Computed values

Crystal  Symmetry  Case  Theory  Result  experiment
Ca3Au4Ge2  C2/m  (001) surface, 15.9 Å film  HSE06 hybrid DFT  density of states within about 0.2 eV of the Fermi energy 0.359 states/eV per atom  -
RuO₂  P4₂/mnm, no. 136  Zr_Ru center, doped with 25% zirconium  SCAN  density of states within about 0.4 eV of the Fermi energy 0.605 states/eV per atom  -
NbTi₅CN₅  P3m1, no. 156  neutral C_N center (site 5 of 5), 48-atom host supercell  r2SCAN meta-GGA  density of states within about 0.4 eV of the Fermi energy 0.353 states/eV per atom  -
NbAlSr₂O₆  Fm3̄m, no. 225  -  r2SCAN meta-GGA  a 7.789 Å  a = 7.779 Å (295 K, X-ray powder diffraction)